Computed values

Fe2MnSi (Fm-3m); r2SCAN meta-GGA; largest atomic moment 2.76 μB; magnetisation 0.00 T; size of the spin polarisation at Fermi level 0.00 %; lead of parallel spins over the best other order -50 meV per magnetic atom [lab value: saturation moment per atom 0.44 μB (L21, spontaneous magnetisation at 4.2 or 5 K)]
MgBe₂H₆ (P3̄1m); HSE06 hybrid DFT; volume 6.8 Å³ per atom
β-manganese dioxide (P4₂/mnm), gap: own, wavelength: 365, period: 100, width: 30, height: 150; Meep, on r2SCAN+U; wire-grid extinction ratio at 365 nm 29.2 dB; wire-grid transmittance at 365 nm 65 %
La₆RhO₁₂ (R3̄), (0001)-oriented surface; r2SCAN meta-GGA; ionization potential 5.46 eV
gallium(I) oxide (P3̄m1); r2SCAN meta-GGA; density 5.46 g/cm³; cohesive energy 3.48 eV/atom; states at Fermi level 0.156 per eV per atom [lab value: Ga2O (phase not stated): density 4.8 g/cm³]
T′-lanthanum cuprate (I4/mmm); r2SCAN+U; volume 14.4 Å³ per atom [lab value: La2CuO4 (Cmce): volume 13.63 Å³/atom (diffraction)]
Ga2Te5 (C2/m); an independent-particle absorption spectrum (r2SCAN+rVV10, shifted to HSE06's gap) (remark: by direct transitions alone, 0.44 eV above the indirect gap); photon energy at which absorption reaches 1 per μm 1.25 eV
Sc3Os4Sn (Im-3m), (110) surface; r2SCAN meta-GGA; surface energy 1.96 J/m²